Within HISS, BiAlO2S (P4mm) is found to have a computed smallest direct gap of 4.531 eV.
Sc2InAlN4 (P3m1) was studied in DFT-HSE06, where its computed smallest direct gap equals 2.771 eV.
Within DFT-PBEsol, Ba2ReH7 (Cm) is found to have a mean electron mass of 0.81 m_e.
Within DFT-PBEsol, CuHf2Sb3 (P-4m2) is found to have an energy of formation of -0.40 eV/atom.
InSbSeTe2 (C2/m) was studied in rVV10 (remark: without LO-TO splitting), where its top optical phonon equals 166 cm-1.
Within DFT-PBEsol, LiNbSeO6 (R3) is found to have a shear modulus (Hill average) of 109.0 GPa, a Young's modulus (Hill average) of 254.7 GPa, an elastic constant C11 of 249.5 GPa, an elastic constant C12 of 21.80 GPa, an elastic constant C13 of 85.69 GPa and an elastic constant C33 of 285.7 GPa.
Sr2CdPAs (P2_1/m) was studied in DFT-PBEsol (remark: doubtful: a reported test of magnetic order or of stability may not show what is said of it), where its highest zone-centre vibration of the computed cell equals 285.0 cm⁻¹.
Within DFT-r2SCAN, In3Al3NP5 (P3m1) (+1.5% uniaxial strain along [1-100]) is found to have a mean transverse strain of -0.397 %.
TiAuIn (F-43m) was studied in DFT-PBEsol, where its bulk modulus equals 119 GPa.
Within rev-vdW-DF2, ScPtAu (I4mm) is found to have a density of states within about 0.2 eV of the Fermi level of 0.503 states/eV per atom and a mean Fermi velocity of 4.746 10⁵ m/s.
Within DFT-r2SCAN, GeSi2 (Imma) (under an applied pressure of 6 GPa) (remark: without LO-TO splitting) is found to have a top optical phonon of 538 cm-1.
LaInF4 (C2/c) was studied in DFT-r2SCAN, where its mean distance from the La site to its 6 nearest neighbours equals 2.341 Å.
Within HSE12s+SOC, PtTiNb2S8 (P3m1) is found to have a density of states within about 0.4 eV of the Fermi level of 0.300 states/eV per atom.
Ni2InSn (P6_3/mmc) was studied in PET-OMat-S (machine-learned potential), where its volume equals 16.4 Å³/atom.
Within optB86b-vdW, rutile tungsten(IV) oxide (P4_2/mnm) is found to have a density of states within about 0.4 eV of the Fermi level of 0.272 states/eV per atom.
Within PET-MAD-S 1.6 (machine-learned potential), Ga2Al4P3As3 (P3m1) is found to have an elastic constant C44 of 35.96 GPa, a Poisson's ratio (Hill average) of 0.250, a Vickers hardness (empirical estimate) of 6.676 GPa, a longitudinal speed of sound in a polycrystal of 6.064 km/s, a transverse speed of sound in a polycrystal of 3.500 km/s and an elastic Debye temperature of 415.0 K.
Within PET-OMat-S (machine-learned potential), SrPAs (Cmcm) is found to have a volume of 24.6 Å³/atom.
Within DFT-r2SCAN, Li6TePo2 (Immm) (remark: doubtful) is found to have a mean electron mass of 0.35 m_e.
Within DFT-HSE06, La3FeSb (P4mm) is found to have a lowest optical phonon at the zone centre (negative if imaginary) of 63.73 cm⁻¹.
Within DFT-r2SCAN, TiLi2 (P6/mmm) is found to have a resistivity times mean free path, ρλ (in the basal plane) of 17.65 10⁻¹⁶ Ω m² and a resistivity times mean free path, ρλ (along c) of 6.080 10⁻¹⁶ Ω m².
Within DFT-r2SCAN, α-calcium difluoride is found to have a shear modulus (Hill average) of 44.74 GPa, a Young's modulus (Hill average) of 115.3 GPa, an elastic constant C11 of 171.1 GPa, an elastic constant C12 of 50.66 GPa, an elastic constant C44 of 36.60 GPa and a Poisson's ratio (Hill average) of 0.288. As measured, CaF2 (Fm-3m) has a shear modulus of 40.9 GPa (polycrystal), a Young's modulus of 110 GPa, a C11 of 164.2 GPa (single crystal, 298 K), a C12 of 46 GPa (293 K), a C44 of 33.8 GPa (fluorite, single crystal, 295.5 K, adiabatic) and a Poisson's ratio of 0.284 (fluorite, 298 K, Hill average of single-crystal constants, pulse ultrasonic).
Within DFT-PBEsol, LaSi5 (Immm) is found to have an energy of formation of -0.27 eV/atom.
full-Heusler HfPd2Sn (+1.6% biaxial strain parallel to (001), zero out-of-plane strain) was studied in DFT-PBEsol, where its density of states within about 0.2 eV of the Fermi level equals 0.413 states/eV per atom, its mean Fermi velocity equals 5.218 10⁵ m/s, its energy relative to the unstrained cell equals 8.717 meV/atom and its mean in-plane stress, positive in tension equals 4.830 GPa.
Sr2Li3Al4Si (P-4m2) was studied in MACE-MPA-0 (machine-learned potential) (remark: without LO-TO splitting), where its top optical phonon equals 372 cm-1.